When FeSeS (space group Pmn21) (-1.2% (100) biaxial strain) is calculated with PBE, the theoretical minimum vertical band gap is 1.146 eV.
When ε-iron monosilicide is calculated with GLLB-SC, the theoretical minimum vertical band gap is 0.400 eV. Experimentally, it has a smallest direct gap of 0.07 eV (cubic FeSi (B20), single crystal, 7 K, spectroscopic ellipsometry).